Calculated properties

When FrNaCuPo2 (#119) is calculated with HSE (remark: without LO-TO splitting), the ω_max(Γ) is 206 cm^-1.
When TaNbAsP (#25) (-3% biaxial strain in (001), no Poisson relaxation) is calculated with SevenNet-l3i5 (machine-learned potential) (remark: without LO-TO splitting), the ω_max(Γ) is 369 cm^-1.
When Sc4Zn3Ga (#166) is calculated with GGA-PBEsol (remark: without LO-TO splitting), the ω_max(Γ) is 231 cm^-1.
When AlB4P3As2 (R3m) is calculated with SG4 (remark: without LO-TO splitting), the ω_max(Γ) is 765 cm^-1.
We ran DFT-LDA on La2AsTe (#166) (-1% isotropic strain within the (11-20) plane) (remark: without LO-TO splitting) and found that its ω_max(Γ) is 190 cm^-1.
We ran r²SCAN on CdHfN2 (R-3m) (+1.6% biaxial strain in the (0001) plane) (remark: without LO-TO splitting) and found that its ω_max(Γ) is 596 cm^-1.
When FrRbAg2Te2 (#164) (strained +2.25% in shear between [11-20] and [1-100]) is calculated with HSE (remark: without LO-TO splitting), the ω_max(Γ) is 128 cm^-1.
When BaSr3Hf4O12 (#123) is calculated with GGA-PBEsol (remark: without LO-TO splitting), the ω_max(Γ) is 798 cm^-1.
We ran GGA-PBEsol on calcite-type MgCO3 (remark: without LO-TO splitting) and found that its ω_max(Γ) is 1448 cm^-1. As measured, it has a highest zone-centre phonon of 1446 cm⁻¹ (single crystal, Raman).
We ran PET-OMAD-S (machine-learned potential) on AgCu (#166) (remark: without LO-TO splitting) and found that its ω_max(Γ) is 221 cm^-1.
When Ti2MoAl (Fm-3m) is calculated with PET-OMAD-S (machine-learned potential) (remark: without LO-TO splitting), the ω_max(Γ) is 343 cm^-1.
When BaCoIn3 (#221) is calculated with SOGGA (remark: without LO-TO splitting), the ω_max(Γ) is 273 cm^-1.
When SrAg2Ga (#166) is calculated with GGA-PBEsol (remark: without LO-TO splitting), the ω_max(Γ) is 172 cm^-1.
We ran MACE-MPA-0 (machine-learned potential) on LaAuZn2Ga (#107) (remark: without LO-TO splitting) and found that its ω_max(Γ) is 172 cm^-1.
We ran r²SCAN on Hg3Zn2SeTe4 (#160) (remark: without LO-TO splitting) and found that its ω_max(Γ) is 187 cm^-1.
We ran HISS on Li3SbSe2Te2 (#35) (remark: without LO-TO splitting) and found that its ω_max(Γ) is 358 cm^-1.
When Y3Ru2In (P4/mmm) (+2% biaxial strain in the (110) plane) is calculated with GGA-PBEsol (remark: without LO-TO splitting), the ω_max(Γ) is 212 cm^-1.
When Heusler MnCo2Si (+0.5% isotropic strain within the (001) plane) is calculated with GGA-PBEsol (remark: without LO-TO splitting), the ω_max(Γ) is 323 cm^-1.
We ran GGA-PBEsol on NaAg2YCl6 (#148) (remark: without LO-TO splitting) and found that its ω_max(Γ) is 255 cm^-1.
We ran GGA-PBEsol on Pb4SSe2Te (#123) (+1% biaxial strain in (001), no Poisson relaxation) (remark: without LO-TO splitting) and found that its ω_max(Γ) is 182 cm^-1.
We ran HSE06+D3(BJ) on NbOCl2Br (#12) (remark: without LO-TO splitting) and found that its ω_max(Γ) is 421 cm^-1.
We ran GGA-PBEsol on Pb3Zn2Se2Te3 (#160) (in the unit cell of Hg3Zn2Se2Te3) (remark: doubtful: this method may have relaxed the cell to another structure than the given one; without LO-TO splitting) and found that its ω_max(Γ) is 221 cm^-1.
When PbAl2S4 (#97) is calculated with GGA-PBEsol (remark: without LO-TO splitting), the ω_max(Γ) is 498 cm^-1.
When V4Ni (#12) (+3% biaxial strain in (001), no Poisson relaxation) is calculated with MEAM (force field) (remark: without LO-TO splitting), the ω_max(Γ) is 272 cm^-1.